Simulation summary

1. Al4CuRh in P4/mmm: PET-OMat-S (machine-learned potential) V/N 16.7 A^3/atom
2. D022 VNi3 in I4/mmm, at 4.5 GPa: DFT (PBEsol) V/N 10.6 A^3/atom [expt.: VNi3 (I4/mmm) at ambient pressure: volume 11.31 Å³/atom (diffraction)]